{"formula": "ZrNiP2", "sg": "No. 129", "xc": "r²SCAN", "theoretical density [g/cm^3]": 6.08, "decomposition energy ΔEd (compound minus competing phases) [meV/atom]": 25, "atomisation energy per atom [eV atom⁻¹]": 5.31, "Fermi-level density of states [per eV per atom]": 0.25}
{"formula": "WO3", "sg": "No. 14", "lab value": "WO3 (triclinic, P-1): density 7.16 g/cm³, cohesive energy 6.3084 eV per atom (0 K)", "xc": "r²SCAN", "theoretical density [g/cm^3]": 7.25, "decomposition energy ΔEd (compound minus competing phases) [meV/atom]": -49, "atomisation energy per atom [eV atom⁻¹]": 6.44}
{"formula": "TaSbO5", "sg": "C2/c", "xc": "r²SCAN, for its lowest face", "surface energy [J/m²]": 1.01, "ionization potential of the surface [eV]": 6.86}
{"formula": "Y2Co3Si5", "sg": "C2/c", "case": "(010) surface", "xc": "r²SCAN", "work function Φ [eV]": 3.95}
{"formula": "Hf3Tc2Pd", "sg": "No. 123", "xc": "GGA-PBEsol", "heat of formation [eV atom⁻¹]": -0.61}
{"formula": "perovskite CaMoO3", "lab value": "volume 11.84 Å³/atom (diffraction)", "xc": "HSE", "volume [Å³/atom]": 11.8}
{"formula": "BeZnGe2As4", "sg": "No. 121", "xc": "r²SCAN+rVV10", "heat of formation [eV atom⁻¹]": -0.21}
{"formula": "Ag2HgSnTe4", "sg": "No. 121", "xc": "HSE06+D3", "computed electronic band gap [eV]": 0.38}